Simulation summary

Task: estimate the r2SCAN result for Ce₃Pt₃Sb₄ in I-43d.
Answer: volume per atom 23.8 Å³ per atom

Task: estimate the r2SCAN result for BaTiGe₃O₉ in P-6c2.
Answer: volume per atom 14.7 Å³ per atom

Task: estimate the r2SCAN+rVV10 result for Ga4SiS4 in Pa-3.
Answer: volume per atom 20.5 Å³ per atom

Q: What does r2SCAN+rVV10 give for HBO₂ in Pna2₁?
A: The volume per atom is 6.7 Å³ per atom.
Measurements on HBO2 (P21/c) find a volume of 8.88 Å³/atom (diffraction).

Task: estimate the HSE06 result for CsNaO in P4/nmm.
Answer: volume per atom 22.4 Å³ per atom

Task: estimate the r2SCAN result for In₃PO₄ in P1.
Answer: volume per atom 17.4 Å³ per atom

Q: What does r2SCAN give for YZn₄Al₄P₈ in P-3m1?
A: The volume per atom is 19.9 Å³ per atom.

Q: What does r2SCAN give for Tl₃(BH₄)Br₂ in P3m1?
A: The volume per atom is 22.7 Å³ per atom.

Task: estimate the r2SCAN result for SrPd₃In₂ in P6mm.
Answer: volume per atom 21.2 Å³ per atom

Q: What does r2SCAN+rVV10 give for Cs4SnSiP4 in C2?
A: The volume per atom is 34.2 Å³ per atom.

Task: estimate the r2SCAN result for NbBeAs in P4/nmm.
Answer: volume per atom 15.7 Å³ per atom

Q: What does r2SCAN+rVV10 give for AuTlPo in Pmma?
A: The volume per atom is 30.9 Å³ per atom.